First-principles data

ZnAlSbTe in R3m | r²SCAN | K0: 52 GPa
Sr2Bi2Se5 in P-3m1 | r²SCAN | mass per unit volume: 5.97 g/cm^3 | energy relative to competing phases: 32 meV atom⁻¹ | cohesive energy: 3.58 eV per atom
iron aluminum silicide (Fe5Al4Si) in P4/mmm, #123, (110) face | r²SCAN | surface energy: 1.78 J m-2
Cs2TcCl6 in Fm-3m | r²SCAN | site magnetic moment (max.): 2.08 μ_B | saturation magnetic polarisation Js: 0.00 T | energetic preference for ferromagnetism over the lowest-lying alternative ordering: -4 meV per magnetic atom
Ruddlesden–Popper Sr4Cr3O10 | r²SCAN | site magnetic moment (max.): 1.71 μ_B | saturation magnetic polarisation Js: 0.00 T | magnitude of the spin polarisation of the Fermi-level density of states: 0.00 %
Cu2ZrSn in P63/mmc | r²SCAN | mass per unit volume: 8.31 g/cm^3 | energy relative to competing phases: 15 meV atom⁻¹ | cohesive energy: 4.49 eV per atom | total density of states (TDOS) at EF: 0.17 per eV per atom
ZrNiSb in Pnma | LDA | K0: 161 GPa
(110)-oriented K2SiN2 surface in I-42d, #122 | r²SCAN | surface energy: 0.72 J m-2
SrPd in Cmcm | r²SCAN+rVV10 | K0: 45 GPa
BaCdS2 in Pnma, no spin | r²SCAN+rVV10 | cell volume per atom: 26.3 A^3/atom [experimental value: BaCdS2 (Pnma): volume = 26.38 Å³/atom (diffraction)]
intermetallic Ti3Zn2Al2 in Cmmm, #65 | PBEsol | cell volume per atom: 15.2 A^3/atom
intermetallic LaCoAl4 in Cmcm, #63 | r²SCAN | cell volume per atom: 18.4 A^3/atom [experimental value: LaCoAl4 (Pmma): volume = 18.40 Å³/atom (diffraction)]
Ti5Sb in Cmmm, (131) surface | r²SCAN | work function Φ: 4.11 eV
ordered In0.5Al0.5Sb in P-4m2, #115 | GW (G0W0 from HSE06) | theoretical energy band gap: 1.49 eV
Mn3Fe4 in I4/mmm | r²SCAN+DMFT at 600 K with a fixed double counting | smaller of the magnetic-ion shares of the valence and conduction band edge states in DMFT, taken as 0 when no gap exists or a wide band sets it: 0.00 %
Cs2AgNbS4 in Fddd | r²SCAN+rVV10 | cell volume per atom: 31.7 A^3/atom [experimental value: volume = 32.21 Å³/atom (diffraction)]
Fe13Ti7O30 in P1 | HSE06 | theoretical energy band gap: 0.70 eV
vanadium oxide (V9O22) in P2_1/m, #11 | HSE06 | theoretical energy band gap: 0.00 eV
Sc3AlO6 in Ia-3 | r²SCAN | ΔEf: -3.66 eV per atom
Pb3TiO6 in Cmc21 | G0W0 from r²SCAN (with r²SCAN's spin-orbit coupling added) | theoretical spin-orbit-corrected G0W0 minimum direct gap: 2.38 eV | theoretical energy of the minimum direct gap above Eg in G₀W₀ with SO coupling: 0.18 eV
cubic BaVO3 | r²SCAN | K0: 187 GPa
copper germanide (Cu7Ge) in Fm-3m, #225 | r²SCAN | ΔEf: 0.01 eV per atom
wurtzite MgS | r²SCAN | ΔEf: -1.65 eV per atom [experimental value: MgS (rock salt, Fm-3m): formation enthalpy = -346 kJ/mol]
CrCoIr2 in Pmmn | r²SCAN | site magnetic moment (max.): 2.18 μ_B | saturation magnetic polarisation Js: 0.15 T | magnitude of the spin polarisation of the Fermi-level density of states: 41 %
Na2AuBi2 in C2/m | r²SCAN | ΔEf: -0.34 eV per atom
Ruddlesden-Popper Sr2TiO4 in I4/mmm, #139 | r²SCAN+rVV10 | net magnetization: 0.00 μ_B/atom
Ni4AlGe3 in R3 | r²SCAN | shear modulus: 47 GPa | elastic modulus (E): 127 GPa
potassium magnesium fluoride (K2MgF4) in I4/mmm, #139 | HSE06 | theoretical energy band gap: 8.83 eV
Al2PN in R-3m, #166 | r²SCAN | cell volume per atom: 15.7 A^3/atom
Fe6Ge2Si in P-62m, #189 | r²SCAN | magnetization μ_0M (r2SCAN): 1.41 T | self-consistent anisotropy field Ba at the r2SCAN level: -0.8 T | theoretical maximum BH product from self-consistent r2SCAN calculations: 0 kJ/m³ | self-consistent magnetic hardness factor κ at the r2SCAN level: 0.00
(213)-oriented intermetallic PdPt3 surface in I4/mmm, #139 | r²SCAN | work function Φ: 5.38 eV
B-type Y2O3 | r²SCAN | shear modulus: 69.5 GPa | elastic modulus (E): 181 GPa [experimental value: Y2O3 (Ia-3): shear modulus = 66.3 GPa (single crystal, 295 K, Brillouin spectroscopy), Young's modulus = 170 GPa (ceramic)]